DFT results

| compound | symmetry | case | functional | volume [Å^3/atom] | experimental value |
|---|---|---|---|---|---|
| α-Ga2O3 | R-3c | - | PET-OMAD-S (machine-learned potential) | 10 | Ga2O3 (C2/m): volume 10.44 Å³/atom (273 K, diffraction) |
| cubic CaMg3Si2 | No. 224 | - | PET-OMAD-S (machine-learned potential) | 23 | - |
| L12 TiPt3 | Pm-3m | +2% uniaxial strain along [111] | optB86b-vdW | 15 | unstrained TiPt3 (Pm-3m): volume 14.80 Å³/atom (diffraction) |
| rhombohedral CsNbCl6 (caesium hexachloroniobate(V)) | No. 148 | external pressure of 4 GPa | HSE06 | 25 | - |